{"compound": "hexagonal Mn3PbBi2", "space_group": "P6_3/mmc", "method": "r2SCAN meta-GGA", "E_f [eV/atom]": 0.02}
{"compound": "tetragonal Ti5Te4", "space_group": "I4/m", "method": "r²SCAN+rVV10", "bulk modulus B [GPa]": 51}
{"compound": "cubic Cs3RhF6", "space_group": "Fm-3m", "method": "r²SCAN, under hydrostatic pressure", "B (hydrostatic compression) [GPa]": 36}
{"compound": "Mn2Br3Cl", "space_group": "P21", "method": "r²SCAN+U+rVV10", "volumetric mass density [g/cm3]": 4.20, "formation energy ΔEcp relative to the most competing phases [meV per atom]": 38}
{"compound": "tetragonal LiZn2InSe4", "space_group": "I-42m", "method": "the Wannier-Mott model (on r²SCAN's masses and permittivity)", "computed exciton binding energy included in the optical gap [eV]": 0.05}
{"compound": "rhombohedral Sc3In3TeO12", "space_group": "R3", "method": "r2SCAN meta-GGA", "mean atomic volume [Å³ per atom]": 11.9}
{"compound": "tetragonal Hf2AlH", "space_group": "I4/mcm", "method": "r2SCAN meta-GGA", "mean atomic volume [Å³ per atom]": 15.5}
{"compound": "monoclinic K2CuMoF6", "space_group": "P2_1/c", "method": "r²SCAN+U", "E_f [eV/atom]": -2.58}
{"compound": "PbBrF", "space_group": "Pnma", "method": "r2SCAN meta-GGA", "mean atomic volume [Å³ per atom]": 23.6, "observed": "PbBrF (P4/nmm): volume = 22.10 Å³/atom (diffraction)"}
{"compound": "hexagonal Nd2O3", "method": "r²SCAN+rVV10", "shear modulus of elasticity [GPa]": 51, "elastic modulus [GPa]": 136}
{"compound": "ZnSiAs2", "space_group": "P-4m2", "method": "r2SCAN meta-GGA", "E_f [eV/atom]": -0.23, "observed": "ZnSiAs2 (I-42d): formation enthalpy = -92.9 kJ/mol, or -0.241 eV/atom"}
{"compound": "trigonal NaScP2Se6", "space_group": "P-31c", "system": "gap: G0W0, wavelength: 365, thickness: 500", "method": "G0W0 from r²SCAN", "computed target G0W0 bandgap for the scissors-shifted spectrum [eV]": 3.59}
{"compound": "cubic Na2CrO4", "space_group": "Fd-3m", "method": "r2SCAN meta-GGA", "mean atomic volume [Å³ per atom]": 12.3, "observed": "Na2CrO4 (Cmcm): volume = 13.84 Å³/atom (diffraction)"}
{"compound": "tetragonal Rb2WNCl5", "space_group": "I4/mmm", "method": "r²SCAN+rVV10", "maximum local moment m_max [μ_B]": 0.43, "magnetization [T]": 0.00, "energy change from FM to the most stable non-FM ordering [meV per magnetic atom]": -31}
{"compound": "orthorhombic HfMoSi", "space_group": "Pnma", "method": "r2SCAN meta-GGA", "bulk modulus B [GPa]": 197}
{"compound": "alpha-PbF2", "space_group": "Pnma", "method": "r²SCAN+rVV10", "reaction energy for hydrolysis to HF [eV per H₂O]": 0.78}
{"compound": "K2FeF7", "space_group": "I4/mmm", "method": "r²SCAN+U", "mean atomic volume [Å³ per atom]": 15.0}
{"compound": "BiZnO2Cl", "space_group": "P4mm", "method": "r2SCAN meta-GGA", "mean atomic volume [Å³ per atom]": 17.9}
{"compound": "tetragonal SrAl2Te4", "space_group": "I422", "method": "r²SCANh", "mean atomic volume [Å³ per atom]": 33.7}
{"compound": "orthorhombic NaBF4", "method": "r2SCAN meta-GGA", "shear modulus of elasticity [GPa]": 14}
{"compound": "monoclinic TlNiF5", "space_group": "C2/c", "method": "r²SCAN+U", "mean atomic volume [Å³ per atom]": 13.9}
{"compound": "tetragonal Hf3Ga2", "space_group": "P4/mbm", "method": "r2SCAN meta-GGA", "volumetric mass density [g/cm3]": 11.73, "formation energy ΔEcp relative to the most competing phases [meV per atom]": 15, "atomization energy per atom [eV/atom]": 5.47, "density of states at the Fermi energy [per eV per atom]": 0.91}
{"compound": "rhombohedral LiBiPoBr2", "space_group": "R3m", "method": "optB86b-vdW", "magnetization M [μB per atom]": 0.00}
{"compound": "orthorhombic HgCl2", "space_group": "Cmc2_1", "method": "r²SCAN+rVV10", "mean atomic volume [Å³ per atom]": 27.5, "observed": "HgCl2 (Pnma): volume = 27.37 Å³/atom (diffraction)"}